Computed values

reaction Ni(CH2CHCH2)Cp(g) + 1/3 Si3H8(g) → NiSi(s) + 8/5 CpH(g) + 23/15 H2(g)
functional: ωB97M-V with measured sublimation enthalpies and rev-vdW-DF2's formation energy of the solid
remark: this method missed its lab check
enthalpy of reaction at 298 K: -2.17 eV

high-temperature trivanadium pentoxide (space group C2/c)
functional: optB88-vdW//rev-vdW-DF2
remark: open d shells are described poorly without a U; only collinear orders in a small cell were searched
M_tot per f.u.: 5 Bohr magnetons
maximum local moment m_max: 1.67 Bohr magnetons
experiment: V3O5 (P2/c): ordered moment 1.05 μB (for V, 1.5 K, neutron powder diffraction)

pristine TaC (100) facet, surface Ta atom (bonded to 6 C; 2.3 Å below the surface's top heavy atom; one of 13 alike)
functional: r2SCAN ΔSCF on r2SCAN+rVV10 geometries
remark: its lab check passed, but had no case like this
tantalum 4f7/2 core-electron binding energy shift (ΔCEBE) from the same level in the substrate: -0.16 eV
Ta 4f7/2 BE shift from the substrate line (initial-state part only): -0.09 eV
final-state (screening) contribution to the Ta 4f7/2 binding energy shift from the substrate line: -0.07 eV

gaseous IrCl3(NH2), name: amidotrichloroiridium
functional: r2SCAN-D4//ωB97X-D3(BJ)
remark: not checked against measurements; a ground state's spin is unsure
adiabatic EA: 3.52 eV
vertical photodetachment energy of the anion: 3.58 eV

tetragonal perovskite BTO, Co_Ti center
functional: r2SCAN with HSE06 band edges
remark: the perfect host is probably unstable at 0 K; less sure for a partly filled d or f shell; the host's gap is unsure; this method missed its lab check
(+/2+) CTL above the VBM: 0.65 eV
(+/2+) CTL below the CBM: 2.65 eV
(2−/−) CTL above the VBM: 1.63 eV
(2−/−) CTL below the CBM: 1.68 eV

Si-precovered Mo(110) (14.3 Si per nm²) with adsorbed MoOI3, 1.12 nm² surface supercell
functional: rev-vdW-DF2
minimum adsorbate–surface Mo–Si distance: 2.42 Å
minimum adsorbate–surface I–Si distance: 2.95 Å
minimum adsorbate–surface O–Si distance: 1.69 Å
maximum Mo-I bond length within the adsorbate: 2.89 Å
intra-adsorbate Mo–O bond length: 2.48 Å

EtSH adsorbed on bare anatase TiO2(101), coverage 0.86 per nm², intact
functional: r2SCAN+rVV10
Bader net charge on the adsorbed molecule or its fragments: 0.11 e
ΔE_vac on adsorption: -0.59 eV

reaction 16/3 RuAl(s) + Ru(Me-amd)2(CO)2(g) → 2/3 Al2O3(s) + 4 AlN(s) + 19/3 Ru(s) + 11/2 C(s) + 9/2 CH4(g), Me-amd: N,N'-dimethylacetamidinate
functional: r2SCAN+rVV10//rev-vdW-DF2
remark: this method missed its lab check, putting depositions too far uphill
ΔE_rxn (electronic): -16.79 eV
reaction free energy ΔG(T = 200 °C, pi = 1 bar for each gas): -18.04 eV
reaction free energy ΔG(T = 300 °C, pi = 1 bar for each gas): -18.21 eV
reaction free energy ΔG(T = 400 °C, pi = 1 bar for each gas): -18.37 eV

the gas-phase silylation TiBr4 + Si2H6 → Ti(SiH3)Br3 + SiH3Br
functional: transition-state theory with Eckart tunneling on CCSD(T)//ωB97X-D3(BJ)
remark: not checked against measurements; its basis overbinds saddles with such heavy atoms, so the barrier is probably too low
log10 of the bimolecular rate constant in cm³/(molecule·s) at 100 °C (high-pressure limit): -38.4
log10 of the bimolecular rate constant in cm³/(molecule·s) at 200 °C (high-pressure limit): -33.3
log10 of the bimolecular rate constant in cm³/(molecule·s) at 300 °C (high-pressure limit): -29.9
log10 of the bimolecular rate constant in cm³/(molecule·s) at 400 °C (high-pressure limit): -27.5

the reaction CoH(PF3)3* → Co(PF3)3* + H* on Si-terminated CoSi2(111)
functional: rev-vdW-DF2
remark: this method puts whole depositions too far uphill
reaction energy with each species adsorbed separately: -0.21 eV

amorphous Ga2O3, Ga atom (bonded to 5 O; 3.43 Å from the defect) at an O vacancy holding one H (charge -1; as H on metal; the missing O was bonded to 3 Ga; nearest metals Ga at 1.7 Å, Ga at 1.8 Å, Ga at 2.5 Å, Ga at 3.0 Å and Ga at 3.7 Å)
functional: HSE06 on r2SCAN geometries
remark: such values missed their lab check; a learned potential made the glass; metals trap two of the electrons, and in HSE06 such forms are almost never as stable as charge +1
⁷¹Ga quadrupolar coupling constant C_Q: -19.5 MHz

low-density amorphous structure of InGaZnO4 at 4.75 grams per cubic centimetre, O atom (bonded to 2 In, 1 Ga and 1 Zn; 3.05 Å from the defect) at an O vacancy holding one H (charge -1; as H on metal; the missing O was bonded to 2 In and 1 Ga; nearest metals Ga at 1.7 Å, In at 2.6 Å, Ga at 3.2 Å, Zn at 3.3 Å and In at 3.5 Å)
functional: r2SCAN
remark: not checked against measurements; a learned potential made the glass; it may ionize in a larger cell; metals trap two of the electrons, and in HSE06 such forms are almost never as stable as charge +1; without the cell's charged background, about 0.2 eV higher per unit of positive charge; with the core hole its sign may differ
initial-state O 1s core-level shift (CLS) from the mean O binding energy in the defect-free film: -0.01 eV
initial-state O 1s core-level binding energy shift relative to the same atom in the defect-free structure: 0.03 eV